Task: estimate the rev-vdW-DF2 result for cubic CdZn3Te4 (P-43m).
Answer: formation enthalpy -0.41 eV atom⁻¹

Task: estimate the r2SCAN meta-GGA result for SrRuGa3 (I4mm).
Answer: ρλ along the c-axis 25.44 10⁻¹⁶ Ω m²

Task: estimate the r2SCAN+SOC result for tetragonal Au3InBi2 (I4/mmm).
Answer: formation enthalpy -0.01 eV atom⁻¹

Task: estimate the r2SCAN+SOC result for hexagonal BaCdPb (P63/mmc).
Answer: V/N 35.5 Å3/atom

Task: estimate the rev-vdW-DF2 result for SiSe2 (C222).
Answer: calculated direct band gap 0.776 eV

Task: estimate the r2SCAN meta-GGA result for Al3NPAs (Imm2) (at 10 GPa).
Answer: V/N 15.7 Å3/atom

Q: What does DFT (PBEsol) give for tetragonal Ta8CuRuRh2 (I4/mmm)?
A: The wavenumber of the lowest-lying optical phonon at the Brillouin zone centre (negative if imaginary) is 27.29 cm-1.

Q: What does MS-B86bl give for tetragonal Cu2GaAlS4 (I-4)?
A: The V/N is 18.8 Å3/atom.

Q: What does r2SCAN meta-GGA give for tetragonal Pb4CdS3Se2 (I4mm)?
A: The electron band mass is 0.21 m_0.

Q: What does AM05 give for tetragonal AlGaSe5 (I-4) (remark: doubtful)?
A: The hole eff. mass (directional harmonic avg.) is 0.696 m_0.

Task: estimate the SOGGA result for rhombohedral Mg3ScGaO6 (R3m).
Answer: average electronic part of the relative permittivity 3.618, mean long-wavelength refractive index 1.902 and extraordinary minus ordinary refractive index -0.066

Q: What does MS-B86bl give for orthorhombic AuCu4InSn2 (Pmm2)?
A: The electronic DOS in a window of about ±0.4 eV centered on the Fermi energy is 0.411 states/eV per atom.

Q: What does r2SCAN meta-GGA give for monoclinic MgZn3Se4 (Pm)?
A: The mean distance d_avg of the 4 nearest atoms from the Se site is 2.486 Å.

Task: estimate the optPBE-vdW result for cubic rubidium auride (RbAu) (Fm-3m).
Answer: V/N 43.9 Å3/atom
In the lab, RbAu (Pm-3m) shows a volume of 34.41 Å³/atom (293 K, diffraction).

Task: estimate the DFT (PBEsol) result for NaCaMgInBr6 (R3) (remark: without LO-TO splitting).
Answer: ω_max(Γ) 223 cm-1

Q: What does SG4 give for trigonal Sc2InGaO6 (P-3m1)?
A: The elastic-constant Debye temperature TD is 428.0 K.